At the DFT (PBEsol) level, Au1 Hg1 Rb1 S2 [Cmme, #67] shows a cell volume per atom of 27.0 Å³/atom.
At the LDA+U level, N2 Se1 Sn1 V4 [P6̄m2, #187] shows a net magnetization of 0.31 μB per atom.
According to DFT (PBEsol), Bi1 Lu2 O8 Sb1 [C2, #5] (remark: doubtful) has a one-third of the trace of the high-frequency dielectric tensor of 5.795 and a static refractive index n(0) averaged over directions of 2.407.
At the r²SCAN+rVV10 level, S2 Se4 W3 [P3m1, #156] shows a frequency of the lowest Γ-point optical mode (negative values denote imaginary frequencies) of 15.12 cm⁻¹.
At the DFT (PBEsol) level, Ba1 O6 S1 W1 [P3, #143] shows a directionally averaged hole effective mass (harmonic mean) of 5.173 mₑ, a shear modulus (VRH average) of 10.86 GPa, an isotropic Young's modulus in the Voigt–Reuss–Hill (VRH) scheme of 30.26 GPa, a C11 of 65.36 GPa and a C12 of 53.27 GPa.
According to DFT (r2SCAN), Ba2 Sn1 Te3 [P3̄m1, #164] (remark: doubtful) has a directionally averaged hole effective mass (harmonic mean) of 0.751 mₑ.
According to mBJ, KAlC2O6 [R-3] has an electron effective mass of 1.60 mₑ.
At the DFT (r2SCAN) level, Co1 Fe7 N2 [I4/mmm, #139] (remark: without LO-TO splitting) shows a highest optical phonon frequency at Γ of 761 cm⁻¹.
At the DFT (PBEsol) level, Nb5 W1 [C2/m, #12] shows a B0 of 200 GPa.
At the WC level, Mn5 S4 Se1 [Cm, #8] (remark: not the ground state; doubtful: it includes the strain energy of another functional's geometry) shows a formation enthalpy of -0.42 eV atom⁻¹.
According to DFT (r2SCAN), LaGaSe2 [P21] (at 4 GPa) (remark: without LO-TO splitting) has a highest optical phonon frequency at Γ of 237 cm⁻¹.
At the DFT (PBEsol) level, Ca1 Pd1 Te1 [I4₁md, #109] shows a frequency of the lowest Γ-point optical mode (negative values denote imaginary frequencies) of 38.51 cm⁻¹.
At the PET-OMat-S (machine-learned potential) level, Al4 Cu1 Si1 [R3̄m, #166] shows a shear modulus (VRH average) of 30.71 GPa, an isotropic Young's modulus in the Voigt–Reuss–Hill (VRH) scheme of 81.72 GPa, a C11 of 128.6 GPa, a C12 of 62.01 GPa, a C13 of 53.16 GPa and a C33 of 129.9 GPa.
According to PET-OMAD-S (machine-learned potential), Al1 In1 Y4 Zn2 [R3̄m, #166] has a formation enthalpy of -0.43 eV atom⁻¹.
According to DFT (PBEsol), La2Ni3Sn [P-6m2] has an electronic density of states near the Fermi level (within about 0.2 eV) of 0.768 states/eV per atom, a shear modulus (VRH average) of 16.70 GPa, an isotropic Young's modulus in the Voigt–Reuss–Hill (VRH) scheme of 47.07 GPa, a C11 of 127.2 GPa, a C12 of 110.7 GPa and a C13 of 61.60 GPa.
At the PET-OMat-S (machine-learned potential) level, Au1 Ca1 Zn3 [I4mm, #107] shows a shear modulus (VRH average) of 12.53 GPa, an isotropic Young's modulus in the Voigt–Reuss–Hill (VRH) scheme of 35.10 GPa, a C11 of 62.86 GPa, a C12 of 51.18 GPa, a C13 of 58.32 GPa and a C33 of 85.79 GPa.
At the DFT (PBEsol) level, Ag2 Ba1 Se2 Si1 Te2 [C2, #5] shows a formation enthalpy of -0.62 eV atom⁻¹.
According to PET-OMat-S (machine-learned potential), C1 Si6 Sn1 [Pm, #6] (ε_biax = -0.75% in the (100) plane) has a cell volume per atom of 18.6 Å³/atom.
At the DFT (PBEsol) level, A15 V₃Ni shows a cell volume per atom of 12.2 Å³/atom.
At the DFT (PBEsol) level, Ag1 Rb1 S1 [P4/nmm, #129] shows a shear modulus (VRH average) of 14.83 GPa, an isotropic Young's modulus in the Voigt–Reuss–Hill (VRH) scheme of 38.32 GPa, a C11 of 58.62 GPa, a C12 of 14.70 GPa and a C13 of 22.02 GPa.
According to mBEEF, LiPbP [P4/nmm] has a cell volume per atom of 20.2 Å³/atom.
According to DFT (PBEsol), baddeleyite-type HfO₂ (at 4 GPa) has a calculated VBM–CBM gap of 4.07 eV. Measurements on HfO2 (monoclinic, P21/c) at ambient pressure find a band gap of 5.8 eV.
At the DFT (LDA) level, Cd2Zn3SSe4 [Cm] shows a directionally averaged hole effective mass (harmonic mean) of 0.200 mₑ.
According to hybrid DFT (HSE06), Mo3 Ta5 [Im3̄m, #229] has a calculated VBM–CBM gap of 0.00 eV.
At the hybrid DFT (HSE06) level, Cu2 Ge1 Hg1 S2 Te2 [Fmm2, #42] (ε_biax = +1.6% in the (010) plane) shows an E_strained − E_unstrained of 3.964 meV/atom and an average in-plane stress (tensile positive) of 1.593 GPa.
At the DFT (PBEsol) level, Hf2 Rh1 Zr3 [R3̄m, #166] shows a B0 of 122 GPa.
At the rev-vdW-DF2 level, Ga2 Mg1 Se1 Te3 [P1, #1] (remark: doubtful: it includes the strain energy of another functional's geometry) shows a MgGa₂Te₄–MgGa₂Se₄ mixing energy (I4̄ endmembers as reference) of 7.827 meV/atom.
According to BEEF-vdW, Cu2 Mg1 Se4 Si1 [I4̄2m, #121] has a cell volume per atom of 23.1 Å³/atom. In the lab, Cu2 Mg1 Se4 Si1 (Pmn21) shows a volume of 21.98 Å³/atom (293 K, diffraction).
According to hybrid DFT (HSE06), ferroelectric LiNbO₃ [R3c, #161] (ε_biax = +1% in the (0001) plane, all other strains zero) has a calculated lowest direct band-gap energy E_dir of 5.067 eV. Measurements on unstrained LiNbO3 (R3c) find a smallest direct gap of 4.12 eV (optical absorption).
According to r²SCAN+SOC, Ag2 Pb1 Te4 Zn1 [I4̄2m, #121] has an electronic density of states near the Fermi level (within about 0.2 eV) of 0.258 states/eV per atom.
According to BEEF-vdW, Cu1 Se3 Sn1 Y1 [Ama2, #40] has a formation enthalpy of -0.97 eV atom⁻¹.
According to PET-MAD-S 1.6 (machine-learned potential), Mg2 S1 Te4 Zn3 [R3m, #160] has a formation enthalpy of -0.80 eV atom⁻¹.